[PBE+U] Cd2Fe2Ta2O9 (P-3c1): formation energy from the elements = -2.33 eV atom⁻¹
[GGA-PBEsol] TaPt2Si3 (Pmc21): formation energy from the elements = -0.68 eV atom⁻¹
[PET-OMat-S (machine-learned potential)] Ti2Ni (I4/mcm, no. 140): formation energy from the elements = -0.28 eV atom⁻¹ [experiment: Ti2Ni (Fd-3m): formation enthalpy = -20 kcal/mol (298 K)]
[GGA-PBEsol] RuNi3Si4 (Pm, no. 6): formation energy from the elements = -0.62 eV atom⁻¹
[r²SCAN] BiGaO3 (C2/m) (remark: doubtful: it includes the strain energy of another functional's geometry): formation energy from the elements = -1.60 eV atom⁻¹
[GGA-PBEsol] PdCu2 (P-3m1, no. 164): formation energy from the elements = -0.05 eV atom⁻¹
[GGA-PBEsol] PtInTl (F-43m, no. 216): formation energy from the elements = -0.24 eV atom⁻¹
[GGA-PBE] VTi3Si2Ge2 (Pm): formation energy from the elements = -0.56 eV atom⁻¹
[GGA-PBEsol] zirconium ditelluride (P-3m1, no. 164): formation energy from the elements = -0.89 eV atom⁻¹ [experiment: formation enthalpy = -294.1 kJ/mol (powder, 298.15 K, fluorine combustion calorimetry)]
[GGA-PBEsol] RuGe (F-43m): formation energy from the elements = 0.62 eV atom⁻¹
[GGA-PBE] In4P3N (P-43m, no. 215): formation energy from the elements = -0.06 eV atom⁻¹
[GGA-PBE] ZnHgSTe (P3m1, no. 156): formation energy from the elements = -0.33 eV atom⁻¹
[GGA-PBE] Sn3Si5Ge8 (Cm), Cm order with 50% unlike pairs: formation energy from the elements = 0.06 eV atom⁻¹
[PET-MAD-S 1.6 (machine-learned potential)] AgCu2Pb (F-43m, no. 216): formation energy from the elements = 0.31 eV atom⁻¹
[GGA-PBEsol] Ba2SnTiO6 (P4mm, no. 99) (remark: doubtful: it includes the strain energy of another functional's geometry): formation energy from the elements = -2.74 eV atom⁻¹
[r²SCAN] Cr2NiO3 (P-3m1, no. 164): formation energy from the elements = -1.42 eV atom⁻¹
[rSCAN] Na2Cl3 (R-3c) (remark: doubtful: it includes the strain energy of another functional's geometry): formation energy from the elements = -1.40 eV atom⁻¹
[GGA-PBE] Ag3Bi2SbSe6 (P-3m1): formation energy from the elements = -0.24 eV atom⁻¹
[GGA-PBEsol] GeHf2N4 (Pm, no. 6): formation energy from the elements = -1.01 eV atom⁻¹
[LAK] lanthanum tantalate (P-4m2, no. 115): formation energy from the elements = -3.27 eV atom⁻¹
[WC] Mo2C (Pbcn): formation energy from the elements = -0.22 eV atom⁻¹ [experiment: formation enthalpy = -52.3 kJ/mol (orthorhombic, 298 K)]
[r²SCAN] zircon-type YAsO4 (I41/amd): formation energy from the elements = -2.66 eV atom⁻¹
[GGA-PBE] Ta3SbSe16I2 (F222, no. 22) (remark: doubtful: it includes the strain energy of another functional's geometry): formation energy from the elements = -0.33 eV atom⁻¹
[GGA-PBEsol] CuZnS2 (P3m1, no. 156): formation energy from the elements = -0.49 eV atom⁻¹
[PET-OMat-S (machine-learned potential)] CrTiNbN3 (P3m1, no. 156): formation energy from the elements = -1.05 eV atom⁻¹
[GGA-PBEsol] MnCoGe (P63/mmc, no. 194): formation energy from the elements = -0.23 eV atom⁻¹
[r2SCAN+rVV10] PbZn5S2Se4 (Cm, no. 8) (remark: doubtful: it includes the strain energy of another functional's geometry): formation energy from the elements = -0.75 eV atom⁻¹
[GGA-PBE] SnSi2Ge3 (P3m1, no. 156): formation energy from the elements = 0.08 eV atom⁻¹
[PET-OMAD-S (machine-learned potential)] Ta2CS (R-3m, no. 166): formation energy from the elements = -0.75 eV atom⁻¹
[LDA] NbMoS4 (P-6m2, no. 187): formation energy from the elements = -1.26 eV atom⁻¹
[r²SCAN] ReMoWO9 (P3m1): formation energy from the elements = -1.99 eV atom⁻¹
[PET-MAD-S 1.6 (machine-learned potential)] Sn3C2Ge (P3m1, no. 156) (remark: doubtful: it includes the strain energy of another functional's geometry): formation energy from the elements = 0.70 eV atom⁻¹